Calculated properties

## ZnMg3Si4N8 (P1)
PBE+D2 results
remark: doubtful: it includes the strain energy of another functional's geometry
mixing energy relative to ZnSiN2 and MgSiN2 in the Pna21 structure: -4.035 meV atom⁻¹

## 2H-copper indium oxide (P6_3/mmc), (11-20) surface plane, film thickness 8.4 Å
PBEsol+D3 results
ionisation energy: 4.6 eV

## Ni3Ga2Sb2 (C2/m), (001) surface, 15.4 Å film
PBE results
⟨dNN⟩: 2.433 Å
film thickness (nucleus to nucleus): 12.86 Å
closest atom–atom distance: 2.366 Å

## ZrTiO4 (Pmma)
HSE06 results
computed energy band gap: 3.5 eV
experimental value: ZrTiO4 (alloy, Pbcn): band gap 3.65 eV (diffuse reflectance at room temperature)

## Zn3LiSbO6 (R-3c), Cd-for-Li substitution, 1-in-4 replacement
PBEsol results
substitution energy: 3.6 eV

## Rh2WTi (P4/mmm), (110) surface plane, film thickness 3.9 Å
PBE results
electron work function: 4.2 eV

## SnGeSeTe (R3m), Sb-for-Te substitution, 1-in-7 replacement
SevenNet-l3i5 (machine-learned potential) results
substitution energy: 0.7 eV

## magnesium aluminum hydride (P-3m1)
SevenNet-0+D3(BJ) (machine-learned potential) results
mean atomic volume: 12 Å³/atom

## zinc-blende cadmium sulphide (F-43m), (110) surface plane, film thickness 10.5 Å
PBE results
⟨dNN⟩: 2.522 Å
film thickness (nucleus to nucleus): 8.686 Å
closest atom–atom distance: 2.484 Å

## Fe2CoNi (Pmmm), (110) surface, 4.1 Å film
PBEsol results
remark: doubtful: it includes the strain energy of another functional's geometry
surface energy σ: 2.7 J m⁻²

## CdNiTi (P-62m)
PBEsol results
mean atomic volume: 15 Å³/atom

## SnGe2S3Se3 (P31m), sheet, 3 monolayers
LDA results
remark: doubtful: the smearing may have much effect on the result
ionisation energy: 5.8 eV

## Sc2AlN3 (C2/c)
PBEsol results
mean atomic volume: 10 Å³/atom

## PAsO4 (Pnma), vanadium-for-P substitution, 1-in-8 replacement
r2SCAN+D3(BJ) results
remark: doubtful
substitution energy: -0.2 eV

## GaIn5Te2Se4 (Cm), sheet, 2 monolayers
HSE06@PBE results
remark: doubtful
ionisation energy: 5.8 eV

## FeNi (P-6m2), (11-20) surface plane, film thickness 8.6 Å
PBE results
mean density of states in a window of roughly ±0.2 eV centred on EF: 0.870 states/eV per atom
maximum local spin moment: 3.062 Bohr magnetons

## titanium disilicide, (010) film, thickness t ≈ 8 Å
AM05 results
electron work function: 4.5 eV

## Ga2MgP2 (P6_3/mmc)
PBE results
mean density of states in a window of roughly ±0.4 eV centred on EF: 0.079 states/eV per atom

## Ba2H3NSe6 (P-62m)
r2SCAN results
mean atomic volume: 25 Å³/atom

## Cu2CaO3 (Pmmn)
PBE results
length of lattice vector a: 4.151 Å
b-axis length: 10.07 Å
lattice parameter c: 3.660 Å
density: 4.671 g/cc
⟨dNN⟩: 1.943 Å
average nearest-neighbor distance around Ca (CN = 6): 2.396 Å
experimental value: a = 9.946, b = 4.079, c = 3.46 Å (on the paper's own axes)

## HfTa2MoW2C6 (Pm)
LDA (VWN) results
remark: doubtful: it includes the strain energy of another functional's geometry
mixing energy relative to HfTa2Mo3C6 and HfTa2W3C6 in the Pm structure: 0.324 meV atom⁻¹

## TiIn2MgN4 (P-6m2), (11-20) surface plane, film thickness 5.3 Å
PBEsol results
EA: 4.3 eV

## MnP-type nickel monosilicide, (100) surface plane, film thickness 10.3 Å
optB88-vdW results
surface energy σ: 2.3 J m⁻²

## GaInSe2 (R3m), sheet, 4 monolayers
PBE+D3(BJ) results
remark: doubtful
ionisation energy: 5.6 eV